DFT results

crystal  symmetry  case  method  remark  result  measured
ZrSi2C2Sn  Imm2, #44  in the unit cell of GeSi2C2Sn  GGA-PBE  -  DOS within ~0.2 eV of EF 0.571 states/eV per atom  -
MnFe4  I4/mmm, #139  +2% biaxial strain in (001), no Poisson relaxation  SCAN  -  DOS within ~0.2 eV of EF 0.753 states/eV per atom; spin polarization P close to the Fermi level -55.50 %; largest local spin magnetic moment μ_spin 3.168 Bohr magnetons  -
Cd5ZnS6  P3m1, #156  (0001) in-plane biaxial strain of -0.5%  GGA-PBEsol  doubtful  static dielectric constant κ 10  -
α-Si3N4  P31c, #159  uniaxial strain ε = -2.4% along [11-20]  HSE06@PBE  -  calculated energy gap 6.2 eV  unstrained Si3N4 (P31c): optical gap 5.6 eV (powder, diffuse reflectance edge)